First-principles data

MgCu2-type LaAl₂ by rev-vdW-DF2 => effective isotropic shear modulus μ 46.0 GPa, aggregate Young's modulus 113 GPa, aggregate Poisson's ratio 0.228, C11 142 GPa, C12 33.0 GPa, C13 33.0 GPa; vs expt.: C11 = 144 GPa
γ-Ni₃₁Si₁₂ by DFT-PBEsol => effective isotropic shear modulus μ 74.9 GPa, aggregate Young's modulus 202 GPa, aggregate Poisson's ratio 0.351, C11 342 GPa, C12 184 GPa, C13 162 GPa; vs expt.: Ni31Si12 (P321): Young's modulus = 177 GPa (average for polycrystalline thin film)
Cs2AgBiBr6 (Fm-3m) by optB88-vdW => effective isotropic shear modulus μ 9.74 GPa, aggregate Young's modulus 25.9 GPa, aggregate Poisson's ratio 0.332, C11 44.8 GPa, C12 16.2 GPa, C13 16.2 GPa; vs expt.: Young's modulus = 22.6 GPa, C11 = 44.52 GPa (single crystal, inelastic X-ray scattering), C12 = 17.6 GPa (by inelastic x-ray scattering, on a single crystal)
rock-salt TaC (Fm-3m) by r2SCANh => effective isotropic shear modulus μ 242 GPa, aggregate Young's modulus 590 GPa, aggregate Poisson's ratio 0.219, C11 786 GPa, C12 132 GPa, C13 132 GPa; vs expt.: shear modulus = 221 GPa, Young's modulus = 560 GPa, Poisson's ratio = 0.24 (experiment of Brown et al. 1966), C11 = 595 GPa (B1, single crystal, ultrasonics), C12 = 150 GPa (B1, single crystal, neutron data)